Calculated properties

We ran DFT (PBE) on NiFe (space group C2/m) and found that its atomic volume is 11.4 Å³ per atom. When NiFe (P4/mmm) is measured, the volume is 11.49 Å³/atom (diffraction).

When the RhSi (010) surface (space group P21/c) (9.2 Å thick film) is calculated with LDA (VWN), the mean density of states in a window of roughly ±0.4 eV centred on EF is 0.337 states/eV per atom.

When Se (space group Pm-3m) is calculated with PET-OMAD-S (machine-learned potential), the atomic volume is 21.6 Å³ per atom. Experimentally, Se (P21/c) has a volume of 30.13 Å³/atom (diffraction).

We ran LAK on a neutral Sn vacancy (site 2 of 2) in PbSn4Te5 (space group I4/mmm) (30-atom cell, from the pure elements) (remark: doubtful: it includes the strain energy of another functional's geometry) and found that its energy of formation is 0.51 eV.

When NbSe4 (space group P4/mcc) is calculated with DFT (PBEsol), the mean density of states in a window of roughly ±0.4 eV centred on EF is 0.276 states/eV per atom.

When the NbRu2Al (110) surface (space group P4/mmm) (8.8 Å thick film) is calculated with DFT (PBEsol) (remark: doubtful), the mean density of states in a window of roughly ±0.2 eV centred on EF is 0.585 states/eV per atom.

When BiSbSTe2 (space group R3m) is calculated with PBE+D3(BJ), the reciprocal of the direction-averaged inverse hole effective mass is 0.157 mₑ.

When the TiGeSi (010) surface (space group C2/c) (16.7 Å thick film) is calculated with DFT (LDA), the mean density of states in a window of roughly ±0.2 eV centred on EF is 0.483 states/eV per atom.

When the BaAgAs (11-20) surface (space group P63/mmc) (11.4 Å thick film) is calculated with PET-MAD-S 1.6 (machine-learned potential), the surface energy is 0.79 J m-2.

When a neutral interstitial oxygen atom in B1 PbS (supercell size: 32 atoms, chemical potential limit: S-rich) is calculated with MACE-MPA-0 (machine-learned potential), the energy of formation is -0.72 eV.

When Ti3CN2 (space group Immm) is calculated with DFT (PBEsol), the a-axis lattice constant is 2.993 angstrom, the b is 4.229 angstrom and the c is 9.000 angstrom.

We ran DFT (PBEsol) on wolframite-type ScTaO4 and found that its a-axis lattice constant is 4.804 angstrom, its b is 5.679 angstrom, its c is 5.104 angstrom, its volumetric mass density is 6.917 g/cm^3, its average nearest-neighbor distance is 1.955 angstrom and its angle between the a and c axes of the conventional cell is 91.43 deg.

When In4AsN2Sb (space group Pmm2) is calculated with DFT (LDA), the atomic volume is 22.1 Å³ per atom.

When the YSc2In2N5 (010) surface (space group Immm) (9.3 Å thick film) is calculated with DFT (PBEsol), the electron affinity χ is 3.10 eV.

We ran DFT (LDA) on a scandium substitutional on vanadium in rock-salt VC (space group Fm-3m) (1 in every 16 substituted) and found that its mean density of states in a window of roughly ±0.4 eV centred on EF is 0.556 states/eV per atom.

When the hcp Ag (0001) surface (space group P63/mmc) (9.6 Å thick film) is calculated with WC, the E_vac − EF is 4.62 eV. As measured, Ag (phase not stated) has a work function of 4.64 eV (one particular crystal face).